Computed values

[SevenNet-0 (machine-learned potential)] trigonal SnGe6Si (space group P3m1): formation energy = 0.03 eV per atom
[DFT-r2SCAN] trigonal PbSi5C6 (space group P31m): hole mass (harmonic mean over directions) = 0.619 m_e
[PW91] trigonal GaAl2Sb3 (space group P3m1), pressure: 1 GPa: computed smallest direct gap = 0.574 eV
[DFT (LDA)] chalcopyrite AgGaS2 (space group I-42d): elastic constant C33 = 93.31 GPa, elastic constant C44 = 28.31 GPa, Poisson's ratio (Hill average) = 0.367, longitudinal speed of sound in a polycrystal = 4.739 km/s, transverse speed of sound in a polycrystal = 2.171 km/s, elastic Debye temperature = 266.2 K [expt.: C33 75.1 GPa (chalcopyrite), C44 24.1 GPa (chalcopyrite, Brillouin scattering), Poisson's ratio 0.37, Debye temperature 255 K (T → 0 K)]
[Stillinger-Weber (force field)] trigonal HgZnTe2 (space group P3m1) (remark: without LO-TO splitting): highest zone-center phonon frequency = 266 cm⁻¹
[MACE-MPA-0 (machine-learned potential)] monoclinic Nb2S5 (space group C2) (remark: doubtful: the cell is unstable against strain in DFT): shear modulus (Hill average) = 9.46 GPa, Young's modulus (Hill average) = 23.79 GPa, Poisson's ratio (Hill average) = 0.258, longitudinal speed of sound in a polycrystal = 3.086 km/s, transverse speed of sound in a polycrystal = 1.764 km/s, elastic Debye temperature = 194.5 K
[DFT-HSE06] tetragonal K3CrF7 (space group P4/mbm), ferromagnetically ordered: net magnetic moment = 0.18 μB per atom
[DFT-PBEsol] Cs4PF (space group Pmn21), +1.5% biaxial strain in the (001) plane: volume = 44.8 Å³ per atom